Simulation summary

We ran PET-OMat-S+D3(BJ) (machine-learned potential) on In2PBr (space group Pmn21, no. 31) and found that its isotropic shear modulus μ (Hill approximation) is 11.46 GPa, its VRH Young's modulus is 28.49 GPa and its ν (Hill average) is 0.243.
When VWS4 (space group P-6m2) is calculated with PBE+D3(BJ), the DOS near EF (about ±0.4 eV) is 0.295 states/eV per atom, the near-EF spin polarization is -19.37 % and the maximum spin magnetic moment on a single atom is 0.694 μB.
When LiGaVS4 (space group Imma) is calculated with GGA-PBEsol, the lattice constant a is 6.714 Å, the cell length b is 7.197 Å, the unit-cell edge length c is 10.41 Å, the density ρ is 3.377 g cm⁻³, the mean nearest-neighbour distance is 2.360 Å and the average distance between V and its 6 nearest neighbours is 2.368 Å.
We ran GGA-PBE on YIn2N3 (space group Cmcm, no. 63) and found that its volume per atom is 16 A^3/atom.
We ran GGA-PBEsol on the HfPtGe2 (100) surface (space group Pmn21, no. 31) (slab thickness = 3.8 Å) and found that its IP is 4.2 eV.
We ran RPBE on the HfWTe8 (100) surface (space group P422, no. 89) (slab thickness = 6.6 Å) and found that its work function Φ is 4.4 eV.
When the ordered Zr0.5Ti0.5O2 (100) surface (space group Pmma, no. 51) (slab thickness = 9.7 Å) is calculated with GGA-PBEsol, the theoretical band-gap energy is 2.2 eV. When bulk Zr0.5Ti0.5O2 (alloy, Pbcn) is measured, the band gap is 3.65 eV (diffuse reflectance at room temperature).
We ran LDA on the (10-10) surface of wurtzite AlP (space group P63mc) (10.0 Å film) and found that its conduction band minimum below the vacuum level is 4.0 eV.
When a neutral Mg vacancy defect (site 3 of 3) in MgPbO2 (space group P4mm, no. 99) (24-atom supercell) is calculated with rev-vdW-DF2 (remark: doubtful), the maximum host-atom displacement is 1.542 Å.
When a Sb-on-Te substitution (site 2 of 4) in ordered Sn0.5Ge0.5Bi2Te4 (space group P-1, no. 2) (on 1 of 16 sublattice sites) is calculated with r²SCAN+rVV10, the energy of substitution is 0.8 eV.
We ran LDA on a neutral S-on-Mo antisite (next to 6 S) in ordered MoS1.5Se0.5 (space group P3m1, no. 156) (24-atom supercell) (remark: doubtful) and found that its total magnetization of the cell is 0.001 μB.
When Nb8C3N3 (space group C222, no. 21) is calculated with PW91 (remark: doubtful: it includes the strain energy of another functional's geometry), the E_mix (ref. Nb4N3 and Nb4C3, both I4/mmm) is 8.469 meV/atom.
When the In2AlAs2Sb (010) surface (space group Imm2, no. 44) (slab thickness = 4.3 Å) is calculated with LDA, the IP is 4.9 eV.
We ran GGA-PBEsol on a neutral Sc vacancy in ScAlN2 (space group P4/mmm) (64-atom cell) (remark: doubtful: the moment doesn't fit the electron count, so bands are partly filled on this k-mesh) and found that its total magnetization of the cell is 0.618 μB and its maximum spin magnetic moment on a single atom is 0.200 μB.
We ran GGA-PBE on IrPtO4 (space group P-421m, no. 113) and found that its DOS near EF (about ±0.4 eV) is 0.546 states/eV per atom.
We ran GGA-PBE on delta′-Ti2N and found that its DOS near EF (about ±0.2 eV) is 0.436 states/eV per atom.
We ran GGA-PBE on a Te-on-Cl substitution in cubic antiperovskite Li3OCl (on 1 of 8 sublattice sites) and found that its total magnetization of the cell is 0.991 μB and its maximum spin magnetic moment on a single atom is 0.213 μB.
When the NiCu5 (010) surface (space group C2/m, no. 12) (slab thickness = 15.1 Å) is calculated with PW91 (remark: doubtful: it includes the strain energy of another functional's geometry), the surface energy per unit area is 1.6 J/m².
We ran GGA-PBE on ordered PbTe0.5S0.5 (space group R-3m, no. 166) and found that its theoretical direct band gap is 0.675 eV.
When zinc-blende BP (space group F-43m) is calculated with HSE06@PBE, the theoretical band-gap energy is 2.0 eV. As measured, it has a band gap of 2.1 eV.
We ran r²SCAN on the RuIr (11-20) surface (space group R-3m, no. 166) (slab thickness = 4.0 Å) and found that its work function Φ is 4.6 eV.
We ran rev-vdW-DF2 on a sheet of B2O3 (space group R-3c) (3 layers) and found that its theoretical direct band gap is 5.272 eV.
We ran SCAN on a neutral Si vacancy defect (site 2 of 5) in SnSi5 (space group P3m1, no. 156) (24-atom simulation cell, Sn-rich chemical potentials) (remark: doubtful: it includes the strain energy of another functional's geometry) and found that its E_form is 3.7 eV.
When SiO2 (space group P1, no. 1) is calculated with LDA, the theoretical max. energy gap near EF is 5.637 eV and the theoretical E_LUMO − E_HOMO is 5.637 eV. As measured, SiO2 (amorphous, fused silica) has a band gap of 9.0 eV (298 K).